{"formula": "AlCdCuSe3", "sg": "Cm", "case": "using the CuCdAlS3 cell parameters", "xc": "DFT-r2SCAN", "average nearest-neighbor distance [Å]": 2.317, "average of the 4 shortest interatomic distances from the Se site [Å]": 2.375}
{"formula": "AgLu2Pd", "sg": "P4/mmm", "case": "[110] axis strained uniaxially by +1%", "xc": "DFT-HSE06", "lowest zone-center optical phonon frequency (negative if imaginary) [cm⁻¹]": 62.24}
{"formula": "F2Sr", "sg": "P-62m", "case": "using the BaF2 cell parameters", "xc": "DFT-r2SCAN", "lowest zone-center optical phonon frequency (negative if imaginary) [cm⁻¹]": -73.14, "ε∞ (isotropic average)": 2.178, "long-wavelength refractive index n∞ averaged over polarisation directions": 1.476, "Δn (ne − no)": -0.016, "measured": "unstrained F2Sr (Fm-3m): electronic permittivity 2.08 (square of refractive index, labelled sodium D line), refractive index 1.43 (single crystal, at 1064 nm)"}
{"formula": "BGa3P4", "sg": "R3m", "case": "[0001] axis strained uniaxially by +1%", "xc": "DFT-PBEsol", "calculated band gap Eg [eV]": 0.75}
{"formula": "LaY5Al4", "sg": "P4/mmm", "xc": "HISS", "calculated band gap Eg [eV]": 0.00}
{"formula": "ordered Ti0.25Zr0.75S0.25Se1.75", "sg": "P3m1", "xc": "r²SCAN+D3(BJ)", "mean atomic volume [Å3/atom]": 24.3}
{"formula": "Cu3Au-type Cu3Pd", "xc": "PET-MAD-S 1.6 (machine-learned potential)", "mean atomic volume [Å3/atom]": 12.4, "measured": "volume 12.56 Å³/atom (diffraction)"}
{"formula": "ordered HgS0.5Se0.25Te0.25", "sg": "I-42m", "case": "using the Cd4S2SeTe cell parameters", "xc": "MACE-MPA-0 (machine-learned potential)", "remark": "without LO-TO splitting", "top zone-centre optical mode [cm⁻¹]": 230}
{"formula": "Pt5W", "sg": "P-62m", "case": "at a pressure of 3 GPa", "xc": "DFT-PBEsol", "DOS within ~0.2 eV of EF [states/eV per atom]": 1.068}
{"formula": "Ti2MoSi", "sg": "P42/mmc", "xc": "PET-OMAD-S (machine-learned potential)", "remark": "without LO-TO splitting", "top zone-centre optical mode [cm⁻¹]": 319}
{"formula": "SrMgPtGe2", "sg": "I-4m2", "xc": "DFT (LDA)", "calculated band gap Eg [eV]": 0.00}
{"formula": "InGa2Al2As5", "sg": "I-4m2", "xc": "PET-OMat-S (machine-learned potential)", "mean atomic volume [Å3/atom]": 24.8}
{"formula": "trigonal BaSi2", "xc": "HSE12", "mean atomic volume [Å3/atom]": 25.4, "measured": "volume 25.20 Å³/atom (diffraction)"}
{"formula": "ordered Mg0.5Zn0.5Pd", "sg": "P4/mmm", "xc": "OFR2", "E_f [eV per atom]": -0.62}
{"formula": "CaN2Sn", "sg": "I-42d", "xc": "AK13", "ε∞ (isotropic average)": 5.354, "long-wavelength refractive index n∞ averaged over polarisation directions": 2.314}
{"formula": "Si2Sn", "sg": "I-4m2", "xc": "DFT-HSE06", "calculated band gap Eg [eV]": 0.81}
{"formula": "MgAu2SnSSe3", "sg": "Cm", "xc": "optB88-vdW", "remark": "doubtful: the gap is so narrow that the bands may be crossed or inverted", "calculated band gap Eg [eV]": 0.05}
{"formula": "Rb2CaF4", "sg": "I4/mmm", "xc": "DFT-PBEsol", "remark": "without LO-TO splitting", "top zone-centre optical mode [cm⁻¹]": 422}
{"formula": "AlB2-type B2Sc", "sg": "P6/mmm", "case": "under biaxial strain of -0.8% in the (0001) plane", "xc": "HSE12s", "calculated band gap Eg [eV]": 0.00, "measured": "unstrained B2Sc (P6/mmm): band gap 0 eV (a metal, no gap)"}
{"formula": "CrIr3", "sg": "Pm-3m", "case": "[111] axis strained uniaxially by +3%", "xc": "MACE-MPA-0 (machine-learned potential)", "ΔE vs. the undeformed cell [meV per atom]": 22.48, "uniaxial stress (tension positive) [GPa]": 16.52}
{"formula": "Au2BaMgZn", "sg": "I-4m2", "xc": "optB86b-vdW", "DOS within ~0.2 eV of EF [states/eV per atom]": 0.422}
{"formula": "F2HNa3", "sg": "Immm", "xc": "SevenNet-0 (machine-learned potential)", "mean atomic volume [Å3/atom]": 13.3}
{"formula": "CsKCd2As2", "sg": "P-3m1", "xc": "DFT-HSE06", "mean atomic volume [Å3/atom]": 32.9}
{"formula": "Bi2O2S", "sg": "P-3m1", "case": "under biaxial strain of -1% in the (0001) plane", "xc": "PET-OMat-S (machine-learned potential)", "remark": "without LO-TO splitting", "top zone-centre optical mode [cm⁻¹]": 375}
{"formula": "zinc-blende InSb", "sg": "F-43m", "case": "+2.4% uniaxial strain along [110]", "xc": "PET-MAD-S 1.6 (machine-learned potential)", "mean atomic volume [Å3/atom]": 35.3, "measured": "unstrained InSb (F-43m): volume 33.98 Å³/atom (diffraction)"}
{"formula": "stannite-type Cu2Se4SnZn", "xc": "PET-OMAD-S+D3(BJ) (machine-learned potential)", "mean atomic volume [Å3/atom]": 21.9, "measured": "volume 22.93 Å³/atom (diffraction)"}
{"formula": "GaLu3N", "sg": "Pm-3m", "xc": "WC", "DOS within ~0.2 eV of EF [states/eV per atom]": 0.351}
{"formula": "PbLaO2F", "sg": "P21/m", "xc": "r²SCANh", "calculated band gap Eg [eV]": 3.69}
{"formula": "MoS6TiW", "sg": "P3m1", "xc": "GFN1-xTB (tight binding)", "remark": "doubtful: it relaxed to a cell whose proportions differ from the given one's by over 8%", "DOS within ~0.2 eV of EF [states/eV per atom]": 0.462, "GH [GPa]": 25.51, "VRH-averaged elastic modulus E [GPa]": 66.60, "elastic constant C11 [GPa]": 163.9, "elastic constant C12 [GPa]": 46.70, "elastic constant C13 [GPa]": 15.33}
{"formula": "ordered Ba0.5Sr0.5CdF4", "sg": "Cm", "xc": "DFT-r2SCAN", "volumetric mass density [g/cm^3]": 5.055, "average nearest-neighbor distance [Å]": 2.255, "a-axis lattice constant [Å]": 16.03, "lattice parameter b [Å]": 4.328, "c lattice constant [Å]": 5.698, "β angle of the conventional unit cell [°]": 90.78}
{"formula": "CaO4SnSr", "sg": "Pmc21", "xc": "HISS", "GH [GPa]": 66.86, "VRH-averaged elastic modulus E [GPa]": 171.6, "frequency of the highest optical mode at Γ in the computed cell [cm⁻¹]": 652.4, "ΔH_mix relative to Ca2SnO4 (Pbam) and Sr2SnO4 (Pbam) [meV per atom]": 9.111, "polycrystalline Poisson's ratio ν (Hill average)": 0.283, "longitudinal acoustic velocity (polycrystalline average) [km s⁻¹]": 6.409}
{"formula": "Pt", "sg": "Fm-3m", "case": "+1% uniaxial strain along [001]", "xc": "SCAN", "calculated band gap Eg [eV]": 0.00, "measured": "unstrained Pt (Fm-3m): band gap 0 eV (a metal, no gap)"}